First-principles data

- Ge4Si3C (R3m): PET-OMat-S (machine-learned potential) volume 19.3 Å³ per atom
- Ga2CO (P3m1): PBE volume 12.8 Å³ per atom
- white tin (Sn): GFN1-xTB (tight binding) volume 22.2 Å³ per atom [experimental value: volume = 27.06 Å³/atom (298 K, diffraction)]
- γ-P3N5: MACE-MPA-0+D3(BJ) (machine-learned potential) volume 9.2 Å³ per atom [experimental value: volume = 9.25 Å³/atom (diffraction)]
- ordered Mg0.25Cd0.75O (Pm-3m): r2SCAN volume 12.5 Å³ per atom
- In5GaP3As3 (P31m): PET-OMat-S (machine-learned potential) volume 27.0 Å³ per atom
- TiTaCoAl3 (Amm2): r2SCAN volume 14.7 Å³ per atom
- BiSbSeTe2 (C2/m): PBE+D3(BJ) volume 30.8 Å³ per atom